We ran r²SCAN+U on ilmenite-type NiMnO₃ in R-3, rhombohedral and found that its bulk modulus B is 206 GPa.
We ran r²SCAN+U on γ-Ni₂SiO₄ and found that its bulk modulus B is 224 GPa. Experiment gives it a bulk modulus of 223 GPa (powder X-ray diffraction under hydrostatic pressure).
When tetragonal F7 K3 Mn2 in I4/mmm, tetragonal is calculated with r²SCAN+U, the bulk modulus B is 55 GPa.
We ran r²SCAN on YTcI in R-3m and found that its bulk modulus B is 30 GPa.
When LaNi2GaGe in P4/nmm (no spin) is calculated with r²SCAN, the bulk modulus B is 116 GPa.
We ran r²SCAN+rVV10 on trigonal S1 Sb1 in P-3m1, trigonal and found that its bulk modulus B is 34 GPa.
When K2MoS4 in Pnma is calculated with r²SCAN+rVV10, the bulk modulus B is 20 GPa.
When CrTeCl in P3m1 is calculated with r²SCAN+rVV10, the bulk modulus B is 27 GPa.
We ran r²SCAN+U on Ba2Ti3O8 in C2/c and found that its bulk modulus B is 96 GPa.
When tetragonal As1 O2 Sc2 in I4/mmm, tetragonal is calculated with r²SCAN, the bulk modulus B is 98 GPa.
We ran r²SCAN on rhombohedral ordered BeSe₀.₅S₀.₅ in R3m, rhombohedral and found that its bulk modulus B is 88 GPa.
When cubic In7 Pd3 in Im-3m, cubic is calculated with r²SCAN, the bulk modulus B is 86 GPa.